DFT results

CrMnAs [No. 129]; DFT (r2SCAN); calculated smallest direct gap: 0.65 eV
Ni₂AlSi [No. 194], compare: mixture; RPBE; volume calculated with the RPBE functional: 12.63 Å^3/atom; E_form (GGA-RPBE): -0.553 eV atom⁻¹
KIO [No. 63]; GW (G₀W₀@HSE06); calculated band gap: 3.55 eV
Tl₄Ge₂Te₅ [No. 2]; r2SCAN+rVV10; magnetic moment: 0.00 Bohr magnetons per atom
ThRu₃Si₂ [No. 191], compare: mixture; PBE against the same mixture; PBE energy relative to the mixture of competing phases: 46 meV per atom
RbMnIO₆ [No. 149]; DFT (r2SCAN); mean atomic volume: 15.6 Å^3/atom
TlAuTe₄ [No. 13]; r2SCAN+rVV10; E_f: -0.06 eV atom⁻¹
RbAuO₂ [No. 15]; r2SCANh; E_f: -0.84 eV atom⁻¹
Li₂EuGeS₄ [No. 121]; r2SCAN+rVV10; E_f: -1.43 eV atom⁻¹
Mg(ClO₄)₂ [No. 2]; r2SCAN+rVV10; calculated density: 2.73 g/cm³; ΔE vs. competing phases: 79 meV per atom; cohesion energy: 3.05 eV atom⁻¹ [experiment: Mg(ClO4)2 (P21/c): density = 2.6 g/cm³ (given as specific gravity)]
Li₃AuO₃ [No. 12]; hybrid DFT (HSE06); mean atomic volume: 10.5 Å^3/atom [experiment: Li3AuO3 (P42/mnm): volume = 10.60 Å³/atom (diffraction)]
LiCoSO₃F₃ [No. 2]; r2SCAN+U; E_f: -2.06 eV atom⁻¹
KReO₄ [No. 88]; hybrid DFT (HSE06); calculated band gap: 5.62 eV
TaFeSi [No. 62], NM calculation; DFT (r2SCAN); E_f: -0.48 eV atom⁻¹
MnFe₂TeSe₃ [No. 1]; DFT (r2SCAN); calculated density: 4.82 g/cm³; ΔE vs. competing phases: 94 meV per atom; cohesion energy: 3.61 eV atom⁻¹
TlCu₂Se₂ [No. 139]; r2SCAN+rVV10; magnetic moment: 0.00 Bohr magnetons per atom